DFT results

| Compound | Symmetry | Case | Method | Remark | V/N [Å^3/atom] | experiment |
|---|---|---|---|---|---|---|
| TaAlB | Cmcm | - | DFT-LDA | - | 12 | - |
| ordered SnPbS0.5SeTe0.5 | Pmm2, no. 25 | - | PET-OMat-S (machine-learned potential) | - | 30 | - |
| MgCd2ZnO4 | Pmm2 | - | r²SCAN | - | 14 | - |
| MoVSi2 | P2/m | - | GGA-PBEsol | - | 13 | - |
| GeSb3 | R-3m | - | GGA-PBEsol | - | 27 | - |
| Al3Ga3N5As | P3m1, no. 156 | - | r²SCAN | - | 12 | - |
| CdCu2GeS3Se | Cm, no. 8 | - | SevenNet-0 (machine-learned potential) | - | 21 | - |
| Sn3SSe3Te2 | P3m1 | - | HSE06+D3(BJ) | - | 26 | - |
| MgHfPd2 | Fm-3m | - | r²SCAN | - | 17 | - |
| Ga2B3As3Sb2 | Imm2, no. 44 | external pressure of 16 GPa | r²SCAN | - | 17 | - |
| Pb3Ge3S2Se2Te2 | Cm, no. 8 | - | optB88-vdW | - | 29 | - |
| TeSe2 | C2 | -2% uniaxial strain along [010] | HSE06+D3 | - | 30 | - |
| Si6CSn2Ge3 | C2, no. 5 | +1.6% isotropic strain within the (001) plane | HISS | - | 21 | - |
| Al3Ni2 intermetallic | Immm, no. 71 | - | r²SCAN | - | 13 | - |
| La2TeH4 | R-3m | - | ωB97X | - | 17 | - |
| Cu3Pd | R-3m | - | HSE12s | - | 13 | Cu3Pd (P4/mmm): volume 12.50 Å³/atom (diffraction) |
| SnCdCu2S2Se2 | C2, no. 5 | - | SOGGA | - | 22 | - |
| cubic caesium tantalate | - | - | GGA-PBEsol | - | 14 | - |
| Ag3Cu2In intermetallic | P-6m2, no. 187 | - | PET-OMat-S (machine-learned potential) | - | 17 | - |
| Pd5PtCu2 | I4/mmm | - | GGA-PBEsol | - | 14 | - |
| MoTiCAs | P-6m2, no. 187 | - | GGA-PBEsol | - | 13 | - |
| TiPdZn2 intermetallic | Imm2, no. 44 | - | HSE | - | 15 | - |
| TaFeSrBaO6 | F-43m, no. 216 | - | GGA-PBEsol | not the ground state | 13 | - |
| ordered Sn0.5Ge0.25Si0.25O2 | Cmmm, no. 65 | - | r2SCAN+rVV10 | - | 10 | - |
| TaPd2 intermetallic | Immm, no. 71 | ε_[001] = -1.5%, uniaxial | OFR2 | - | 15 | unstrained TaPd2 (Immm): volume 15.36 Å³/atom (diffraction) |
| Rb4STe | R-3m | - | PET-OMat-S (machine-learned potential) | - | 46 | - |
| CdBeGe2As4 | I-42m, no. 121 | - | r2SCAN0+SOC | - | 22 | - |
| D0a Ni3Nb | - | +1.6% isotropic strain within the (010) plane | BLYP | - | 13 | unstrained Ni3Nb (Pmmn): volume 12.32 Å³/atom (diffraction) |
| B4P2AsSb | Amm2, no. 38 | external pressure of 2.5 GPa | GGA-PBEsol | - | 13 | - |
| SnHfO3 | R3m | - | r²SCAN | - | 14 | - |
| SrMgZn2 | R3m | - | r2SCAN+D3(BJ) | - | 25 | - |
| Y3Se2SF3 | R32, no. 155 | - | HSE | - | 18 | - |